Calculated properties

- rhombohedral InAcSe2 (R-3m): DFT-r2SCAN lowest optical phonon at the zone centre (negative if imaginary) 36.08 cm⁻¹, mean electronic relative permittivity 7.161, long-wavelength refractive index (mean over directions) 2.676
- ScGa4AlP6 (P3m1): DFT-r2SCAN hole mass (harmonic mean over directions) 0.351 m_e
- tetragonal Rb2TeO4 (I4/mmm): SevenNet-l3i5 (machine-learned potential) volume 17.4 Å³/atom
- monoclinic Gd2Si2O7 (C2/m), (100)-plane biaxial strain: -0.75%: DFT-PBEsol largest spin moment on one atom 6.859 μB, energy relative to the unstrained cell 0.786 meV/atom, mean in-plane stress, positive in tension -1.260 GPa
- orthorhombic RhBaGe3 (Fmm2): DFT-r2SCAN density of states within about 0.4 eV of the Fermi level 0.417 states/eV per atom
- HfS2 (Pa-3): N12-SX theoretical band gap 1.36 eV; vs experiment: HfS2 (1T, CdI2-type, P-3m1): band gap 1.99 eV (300 K, optical absorption)
- triclinic In2CuAgSe3S (P1): DFT-HSE06 volume 25.6 Å³/atom
- trigonal Al2B2P3As (P3m1), [0001], [11-20] shear strain component = +1.5%: DFT-PBEsol lowest optical phonon at the zone centre (negative if imaginary) 57.01 cm⁻¹
- tetragonal AuPd2V (P4/mmm), -1.5% [100] uniaxial strain: DFT-HSE06 theoretical band gap 0.00 eV
- orthorhombic Ba4SeTe3 (Pmmm), under 1.5 GPa pressure: DFT-PBEsol static permittivity 13.2
- orthorhombic Mo2TaN3 (Amm2), keeping the TaNb2N3 lattice: DFT-HSE06 theoretical band gap 0.00 eV
- hexagonal CuLaAs (P-6m2): SevenNet-0 (machine-learned potential) shear modulus (Hill average) 22.06 GPa, Young's modulus (Hill average) 60.81 GPa, Poisson's ratio (Hill average) 0.378, longitudinal speed of sound in a polycrystal 4.000 km/s, transverse speed of sound in a polycrystal 1.769 km/s, elastic Debye temperature 212.8 K